| compound | symmetry | case | experiment | functional | result |
|---|---|---|---|---|---|
| infinite-layer NiLaO$_2$ | - | under 10 GPa pressure | NiLaO2 (infinite-layer tetragonal, P4/mmm) at ambient pressure: a = 3.958, c = 3.363 Å (300 K, powder XRD) | r2SCAN | lattice parameter a 3.884 Å; c 3.291 Å; mass density 7.679 g/cm3; average nearest-neighbor distance 2.093 Å; distance from lanthanum to the closest atom in its first coordination shell 2.545 Å; distance from lanthanum to the furthest atom in its first coordination sphere 2.545 Å |
| Ca$_5$N$_2$SeS | Cm | - | - | HSE06 | average electron effective mass 0.32 m_e |